{"compound": "La3RhZn2", "space_group": "P4/mmm", "method": "SG4", "DOS near EF (about ±0.4 eV) [states/eV per atom]": 0.883}
{"compound": "Nb₆WAl", "space_group": "Cmmm", "method": "PBEsol", "bulk modulus [GPa]": 189}
{"compound": "Hf3Nb3Pd2", "space_group": "Immm", "method": "r2SCAN+SOC", "E_form [eV atom⁻¹]": -0.22}
{"compound": "L12 Pt₃Pb", "space_group": "Pm3̄m", "method": "rVV10", "theoretical band-gap energy [eV]": 0.00}
{"compound": "Mo₃Ag", "space_group": "Immm", "method": "PBEsol", "lowest q = 0 optical phonon frequency ν_opt (minus sign if imaginary) [cm-1]": 116.4, "λe-ph": 0.851, "electron mean free path λ (300 K) [nm]": 2.913}
{"compound": "Rb₂TeBr₃Cl₃", "space_group": "Cm", "method": "rev-vdW-DF2", "remark": "doubtful: it includes the strain energy of another functional's geometry", "E_form [eV atom⁻¹]": -1.37}
{"compound": "Ba₂AuCu", "space_group": "Fm3̄m", "system": "in the Ca₂AuCu lattice", "method": "r2SCAN", "mean distance to the closest neighbouring atom [Å]": 3.092, "mean bond length between the Ba site and its 8 nearest neighbours [Å]": 3.092}
{"compound": "Pt8NiAg", "space_group": "P2/m", "method": "PET-OMat-S (machine-learned potential)", "bulk modulus [GPa]": 215}
{"compound": "Si₃MoRu₂", "space_group": "P4/mmm", "method": "r2SCAN", "a-axis length [Å]": 2.933, "lattice parameter c [Å]": 8.955, "mass per unit volume [g cm⁻³]": 8.243, "mean distance to the closest neighbouring atom [Å]": 2.544, "avg. distance from Si to its 8 NNs [Å]": 2.555}
{"compound": "Gd₂Ir₃Ga", "space_group": "R3̄m", "method": "r2SCAN", "volume [A^3/atom]": 18.0}
{"compound": "cubic Cs₂AgTlCl₆", "method": "PBEsol", "volume [A^3/atom]": 28.7}
{"compound": "ordered Si₀.₅Ge₀.₅", "space_group": "P6₃mc", "system": "(101̄0) in-plane biaxial strain of +1%", "experiment": "Si0.5Ge0.5 (diamond-type random alloy, Fd-3m): highest zone-centre phonon = 490 cm⁻¹ (film, 300 K, Raman scattering)", "method": "r2SCAN", "remark": "without LO-TO splitting", "highest-frequency Γ mode without LO–TO splitting [cm-1]": 410}
{"compound": "BaCdPt2Al", "space_group": "I-4m2", "method": "HSEsol", "lowest q = 0 optical phonon frequency ν_opt (minus sign if imaginary) [cm-1]": 66.01}
{"compound": "ordered Ge₀.₂₅Si₀.₇₅", "space_group": "R3̄", "system": "-0.5% uniaxial strain parallel to [0001]", "method": "GFN1-xTB (tight binding)", "DOS near EF (about ±0.2 eV) [states/eV per atom]": 0.141, "strain energy per atom [meV per atom]": 0.202, "stress along the uniaxial loading direction (positive for tension) [GPa]": -0.581}
{"compound": "Ga3AlN2P2", "space_group": "Cm", "system": "+1.5% uniaxial strain along [010], other dimensions held", "method": "AM05", "strain energy per atom [meV per atom]": 2.324, "stress along the uniaxial loading direction (positive for tension) [GPa]": 3.077}
{"compound": "ordered Cd₀.₂₅Hg₀.₇₅Te", "space_group": "I4̄2m", "method": "MS-PBEl", "volume [A^3/atom]": 35.3}